DFT results

rock-salt CaO (space group Fm-3m) by PBEsol+D3(BJ) -> mean atomic volume 13.2 Å³/atom; vs lab value: volume = 13.97 Å³/atom (293 K, diffraction)
orthorhombic ordered Ge<sub>0.25</sub>Si<sub>0.75</sub>O<sub>2</sub> (space group No. 71) by DFT (PBEsol) -> a-axis lattice constant 5.459 Å, lattice constant b 5.982 Å, c-axis lattice parameter 6.030 Å, density 4.805 g cm⁻³, average nearest-neighbor distance 1.776 Å, shortest bond length from Si to its first coordination sphere 1.760 Å
half-Heusler TiPtGe, +1% biaxial strain in the (111) plane, other dimensions held by DFT (PBE) (remark: without LO-TO splitting) -> highest Γ-point phonon frequency 230 cm-1
AgAl (space group P3m1) by MACE-MPA-0 (machine-learned potential) -> E<sub>f</sub> -0.04 eV/atom